[r²SCAN] BaCaPdO3 (space group C2/m, #12): volume per atom = 15.2 Å³/atom
[r²SCAN] LaRh2SnSb (space group P4/nmm, #129): volume per atom = 21.7 Å³/atom
[r2SCAN+rVV10] Cs2As3 (space group Fmmm, #69): volume per atom = 38.8 Å³/atom
[r²SCAN] CaInGa (space group C2/m, #12): volume per atom = 24.1 Å³/atom
[r²SCAN] Ti2V2Mo3 (space group R-3m, #166): volume per atom = 15.3 Å³/atom
[r2SCAN+rVV10] La5S4Br (space group R-3m, #166): volume per atom = 25.8 Å³/atom
[r²SCAN] SrPd3Be2 (space group P6/mmm, #191): volume per atom = 15.7 Å³/atom
[r2SCAN+rVV10] C5H6O6U (space group P21/c): volume per atom = 10.4 Å³/atom [experiment: volume = 11.03 Å³/atom (298 K, diffraction)]
[r2SCAN+rVV10] In2Ta3Te6 (space group R32, #155): volume per atom = 28.2 Å³/atom
[r²SCAN] TiMo15 (space group Cmmm, #65): volume per atom = 15.6 Å³/atom
[r²SCAN] LiTlNd2Mo4O16 (space group C2/c, #15): volume per atom = 14.1 Å³/atom [experiment: volume = 14.03 Å³/atom (diffraction)]
[r²SCAN] Pd6AuZn3 (space group P21/m): volume per atom = 14.6 Å³/atom
[r²SCAN] Sc2Fe3Al9 (space group C2/c, #15): volume per atom = 15.2 Å³/atom
[r2SCAN+rVV10] SnTeSe (space group Pmn21, #31): volume per atom = 29.4 Å³/atom
[r2SCAN+rVV10] C12H11HgI2N3O2 (space group P-1, #2): volume per atom = 12.5 Å³/atom
[r²SCAN] La2ScAlO6 (space group P21/c, #14): volume per atom = 12.1 Å³/atom
[r²SCAN] Nb4MoGe3 (space group I4/mcm, #140): volume per atom = 16.3 Å³/atom
[r²SCAN] Ni4Sn (space group Imma): volume per atom = 12.3 Å³/atom
[r2SCAN+rVV10] KLiPuCl5 (space group C2/c, #15): volume per atom = 29.0 Å³/atom
[r2SCAN+U] Sr4ZnFe3O12 (space group Im-3m): volume per atom = 11.5 Å³/atom
[r2SCAN+rVV10] ZnInAlTe4 (space group I-4, #82): volume per atom = 31.8 Å³/atom
[r2SCAN+rVV10] Ag3BiTe3 (space group R-3, #148): volume per atom = 27.9 Å³/atom
[r²SCAN] YGe2 (space group Cmmm): volume per atom = 21.4 Å³/atom
[r²SCAN] Pd8AuSi2 (space group P1): volume per atom = 15.1 Å³/atom
[r²SCAN] AcPtAl4Si2 (space group P4/mmm): volume per atom = 18.9 Å³/atom
[r2SCAN+U] Ba2Mn2PO3F7 (space group P21/c): volume per atom = 14.9 Å³/atom
[r2SCAN+rVV10] La4As3Se (space group P2/c, #13): volume per atom = 29.1 Å³/atom
[r²SCAN] KCaZnF6 (space group Imma, #74): volume per atom = 14.6 Å³/atom
[r2SCAN+rVV10] TlGaHfBr6 (space group P-31c): volume per atom = 34.7 Å³/atom
[r2SCAN+U] Ca2TaMoO6 (space group P21/m): volume per atom = 12.3 Å³/atom
[r²SCAN] La5Rh2Sn (space group I4/mcm, #140): volume per atom = 29.1 Å³/atom
[r2SCAN+rVV10] TlYSn2Cl8 (space group P-1, #2): volume per atom = 29.8 Å³/atom